Calculated properties

Task: estimate the vdW-DF-cx result for Zn₃SSeTe in #156.
Answer: theoretical band gap Eg 0.46 eV

Task: estimate the GFN1-xTB (tight binding) result for GeSi₃ in #156 ((0001) plane strained biaxially by +2.4%) (remark: without LO-TO splitting).
Answer: highest Γ-point phonon frequency 404 1/cm
In the lab, Si0.75Ge0.25 (diamond-type random alloy, Fd-3m) shows a highest zone-centre phonon of 502 cm⁻¹ (film, 300 K, Raman scattering).